Calculated properties

HSEsol predicts that the (10-10) surface of CdGa2HfO6 [P-3m1] (11.9 Å film) has a calculated lowest direct bandgap of 2.687 eV. HSE12s gives a (112̄0)-oriented ZnAlAsSe surface [R3m, rhombohedral] (4.0 Å thick) a calculated lowest direct bandgap of 3.321 eV. HSE06 hybrid DFT predicts that a (112̄0)-cut slab of Rb₃HCl₂ (roughly 9 Å in thickness, corresponding to a {110} face of the cubic parent) has a calculated lowest direct bandgap of 3.602 eV. HSE06 hybrid DFT gives a (110)-oriented SrScAgSeTe₂ surface [Cmcm, orthorhombic] (8.1 Å thick) a calculated lowest direct bandgap of 2.168 eV. vdW-DF-C09 gives an ultrathin sheet of AgNCO [P2₁/m, monoclinic] (3L) a calculated lowest direct bandgap of 3.390 eV. vdW-DF3-opt2 gives an ultrathin sheet of LiZnCl₃ [Cmc2₁, orthorhombic] (2L) a calculated lowest direct bandgap of 4.418 eV. HSE06 hybrid DFT predicts that the (10-10) surface of CaCuBi [P63mc] (8.0 Å film) (remark: doubtful) has a calculated lowest direct bandgap of 0.408 eV. DFT-LDA predicts that InGa₃Al₂N₆ [P31m, trigonal] has a calculated lowest direct bandgap of 2.151 eV. HSE06 hybrid DFT predicts that strontium pyrovanadate [C2/m, monoclinic] has a calculated lowest direct bandgap of 5.204 eV. Experimentally, Sr2V2O7 (P-1) has a band gap of 2.97 eV (powder, UV-visible absorption edge). r²SCAN+D3(BJ) predicts that Sn₃GeS₄Se₄ [Pm, monoclinic] has a calculated lowest direct bandgap of 0.863 eV. HSE06 hybrid DFT predicts that a (001)-oriented silver metaborate surface [C2/c, monoclinic] (9.5 Å thick) has a calculated lowest direct bandgap of 3.563 eV. DFT-LDA predicts that a (010)-oriented SnGeBi₂Se₅ surface [Cm, monoclinic] (5.8 Å thick) has a calculated lowest direct bandgap of 1.170 eV.